Q: What does DFT-LDA give for NaKCl2 (Cmcm)?
A: The calculated bandgap energy is 2.99 eV.

Task: estimate the AM05 result for TiNbGe₂Si₂ (C2).
Answer: calculated bandgap energy 0.00 eV

Task: estimate the rev-vdW-DF2 result for a sheet of NbW3S8 (Cm) (2 layers).
Answer: calculated bandgap energy 0.00 eV

Q: What does GGA-PBE give for Si2GeO6 (C222)?
A: The calculated bandgap energy is 4.68 eV.

Experimentally, bulk ZnSnSb2 (chalcopyrite, I-42d) has a band gap of 0.4 eV (298 K).
Task: estimate the HSE03 result for the (110) facet of chalcopyrite-type ZnSnSb₂ (slab thickness = 6.7 Å) (remark: doubtful: the gap is so narrow that the bands may be crossed or inverted).
Answer: calculated bandgap energy 0.14 eV

Task: estimate the GGA-PBE result for a nanosheet of SnGeSeTe (Pm) (1L).
Answer: calculated bandgap energy 0.63 eV

In experiments on MgGeO3 (Pbca), the optical gap is 5.68 eV (polycrystal, 295 K, diffuse reflectance).
Q: What does PBE+D3(BJ) give for clinopyroxene MgGeO₃?
A: The calculated bandgap energy is 2.43 eV.

Task: estimate the HSE06@PBE result for HgZnS₂ (P3m1).
Answer: calculated bandgap energy 1.45 eV

Q: What does HSE06@PBE give for CsRb₃As₄O₈ (Pm)?
A: The calculated bandgap energy is 5.16 eV.

Q: What does HSE give for a nanosheet of W₃SeS₅?
A: The calculated bandgap energy is 2.26 eV.

Q: What does HSE06@PBE give for HfSnSi₂O₈ (P1)?
A: The calculated bandgap energy is 5.14 eV.

Task: estimate the PBE0@PBE result for the (101̄0) facet of Ga₅AlN₆ (P31m) (slab thickness = 9.6 Å).
Answer: calculated bandgap energy 3.87 eV

Q: What does DFT-LDA give for the (001) surface of MnNi2Ge2 (Cmcm) (14.4 Å film) (remark: doubtful)?
A: The calculated bandgap energy is 0.00 eV.

Q: What does GGA-PBEsol give for NiCuAl (I4mm)?
A: The calculated bandgap energy is 0.00 eV.

Task: estimate the r2SCAN+rVV10 result for TaMoSe2S2 (Cm).
Answer: calculated bandgap energy 0.00 eV

Q: What does GGA-PBE give for the (110) facet of Ti₂GaAl (Pmmm) (slab thickness = 6.9 Å)?
A: The calculated bandgap energy is 0.00 eV.